When AlBN₂ (space group #51) is calculated with GGA-PBEsol, the theoretical band gap is 2.32 eV. When Si₂GeSn (space group #156) (under uniaxial strain of -0.75% in the [11̄00] direction) is calculated with PET-OMAD-S (machine-learned potential), the volume is 23.8 Å³/atom. We ran GGA-PBEsol on Pb5HgSe5Te (space group P3m1) and found that its density of states within about 0.4 eV of the Fermi level is 0.077 states/eV per atom. We ran GGA-PBEsol on TaFe (space group #65) and found that its density of states within about 0.4 eV of the Fermi level is 0.889 states/eV per atom and its largest spin moment on one atom is 1.617 μB. When In₃GaAs₂Sb₂ (space group #115) is calculated with GGA-PBE, the bulk modulus is 44 GPa. When GaAlP₂ (space group #156) (under uniaxial strain of -0.8% in the [0001] direction) is calculated with GFN1-xTB (tight binding), the lowest optical phonon at the zone centre (negative if imaginary) is 80.43 cm⁻¹. We ran HSE on Sc₂Ge₂Te₅ (space group #164) (biaxially strained by +1.6% in the (0001) plane, cell otherwise fixed) and found that its theoretical band gap is 1.11 eV. We ran GGA-PBEsol on Fe3Pt2Pd3Ag4 (space group P2/m) (on the lattice of Fe3Pt2Pd3Ni4) and found that its net magnetic moment is 0.89 μB/atom. When RuPtNiAl3 (space group P4mm) is calculated with MACE-MPA-0 (machine-learned potential), the formation energy is -0.79 eV/atom. In the lab, LaPb3 (Pm-3m) shows a volume of 30.16 Å³/atom (diffraction). When LaPb3 (space group Pm-3m) is calculated with GGA-PBEsol, the volume is 29.1 Å³/atom. We ran GGA-PBE on TiGe2O6 (space group C2) (-3% biaxial strain in the (010) plane) and found that its lattice constant a is 9.374 Å, its lattice constant b is 5.174 Å, its lattice constant c is 5.699 Å, its density is 3.475 g/cm³, its mean distance to the nearest neighbour is 1.765 Å and its shortest distance from Ge to its first shell of neighbours is 1.751 Å. We ran GGA-PBEsol on YSc₄GaN₆ (space group #99) (under uniaxial strain of +1% in the [001] direction) and found that its mean transverse strain is -0.247 %. Measurements on unstrained HfSiO4 (phase not stated) find an electronic permittivity of 3.8. We ran GGA-PBE on HfSiO4 (space group P-421m) (on the lattice of HfTiO4) and found that its lowest optical phonon at the zone centre (negative if imaginary) is -285.6 cm⁻¹, its mean electronic relative permittivity is 4.431, its long-wavelength refractive index (mean over directions) is 2.105 and its birefringence (extraordinary less ordinary index) is 0.124. We ran GGA-PBEsol on GeSc₂Se₂Te₂ (space group #44) (under uniaxial strain of +1% in the [010] direction) and found that its lattice constant a is 5.589 Å, its lattice constant b is 5.747 Å, its lattice constant c is 11.12 Å, its density is 5.356 g/cm³, its mean distance to the nearest neighbour is 2.698 Å and its shortest distance from Sc to its first shell of neighbours is 2.604 Å. When WCu (space group #166) (lattice parameters set to WNi values) is calculated with GGA-PBEsol, the density of states within about 0.2 eV of the Fermi level is 0.616 states/eV per atom and the mean Fermi velocity is 5.660 10⁵ m/s. When PVO4 (Cmcm) is measured, the ordered moment is 0.8 μB (for V, at 2 K, by neutron diffraction, on a powder). We ran GGA-PBE on CrVO4-type PVO4 (space group Cmcm) (-3.6% uniaxial strain along [100], other dimensions held) (remark: not the ground state) and found that its largest spin moment on one atom is 1.498 μB, its energy relative to the unstrained cell is 13.39 meV/atom and its uniaxial stress, positive in tension is -11.03 GPa. When unstrained MgO (periclase, Fm-3m) is measured, the bulk modulus is 162.2 GPa (adiabatic, ultrasonic). We ran r²SCAN on wurtzite magnesia (space group #186) (lattice parameters set to ZnO values) and found that its bulk modulus is 126 GPa. We ran SevenNet-l3i5 (machine-learned potential) on Sr2WReO6 (space group Fm-3m) and found that its shear modulus (Hill average) is 29.34 GPa, its Young's modulus (Hill average) is 83.21 GPa, its elastic constant C11 is 240.3 GPa, its elastic constant C12 is 133.1 GPa, its elastic constant C44 is 19.14 GPa and its Poisson's ratio (Hill average) is 0.418. In the lab, AlN (P63mc) shows a shear modulus of 131 GPa (ceramic, average over several tests, plate impact tests). In the lab, AlN (hexagonal, P63mc) shows a Young's modulus of 350 GPa (ceramic, approximate). We ran GGA-PBEsol on zinc-blende aluminium nitride and found that its shear modulus (Hill average) is 120.2 GPa, its Young's modulus (Hill average) is 300.5 GPa, its elastic constant C11 is 287.1 GPa, its elastic constant C12 is 157.7 GPa and its elastic constant C44 is 181.7 GPa. We ran GGA-PBEsol on MnFePt6 (space group P4/mmm) and found that its formation energy is -0.25 eV/atom. When Fe9NiPtPd (space group Pm) is calculated with DFT-LDA, the theoretical band gap is 0.00 eV. When SiGe₅ (space group #4) is calculated with GGA-PBEsol, the mean distance from the Si site to its 4 nearest neighbours is 2.434 Å. When GaSi3 (space group Fm-3m) is calculated with GGA-PBE, the formation energy is 0.47 eV/atom. When thiospinel CoNi₂S₄ (+1.2% (001) biaxial strain) is calculated with GGA-PBEsol, the density of states within about 0.4 eV of the Fermi level is 0.527 states/eV per atom, the energy relative to the unstrained cell is 3.346 meV/atom and the mean in-plane stress, positive in tension is 2.984 GPa. As measured, WB2 (P63/mmc) has a volume of 8.91 Å³/atom (diffraction). We ran GGA-PBE on hP12-WB2 (space group P63/mmc) and found that its volume is 9.2 Å³/atom. When MgZnO₂ (space group #187) (under uniaxial strain of +0.8% in the [0001] direction) is calculated with r²SCAN, the energy relative to the unstrained cell is 0.318 meV/atom and the uniaxial stress, positive in tension is 1.322 GPa. When SiO2 (P3121) is measured, the volume is 12.56 Å³/atom (diffraction). We ran r²SCAN on silicon dioxide (space group #70) and found that its volume is 13.7 Å³/atom. We ran GGA-PBEsol on NbMnIrNi (space group Pmm2) and found that its lattice constant a is 2.730 Å, its lattice constant b is 3.688 Å, its lattice constant c is 5.354 Å, its density is 12.29 g/cm³, its mean distance to the nearest neighbour is 2.577 Å and its shortest distance from Mn to its first shell of neighbours is 2.609 Å. When WMo₃N₄ (space group #187) (+3% strain along the [11̄00] axis, no transverse cell relaxation) is calculated with SevenNet-0 (machine-learned potential), the energy relative to the unstrained cell is 13.09 meV/atom and the uniaxial stress, positive in tension is 13.25 GPa. We ran GGA-PBE on GeSnO4 (space group Cmmm) and found that its volume is 11.1 Å³/atom. When ScSbSe2Te2 (space group P-6m2) is calculated with rev-vdW-DF2, the volume is 28.6 Å³/atom. When Pt₃S₂Se₄ (space group #12) (-0.8% (001) biaxial strain) is calculated with PET-MAD-S 1.6+D3(BJ) (machine-learned potential) (remark: doubtful: it relaxed to a cell whose proportions differ from the given one's by over 8%), the energy relative to the unstrained cell is 1.250 meV/atom and the mean in-plane stress, positive in tension is -1.242 GPa.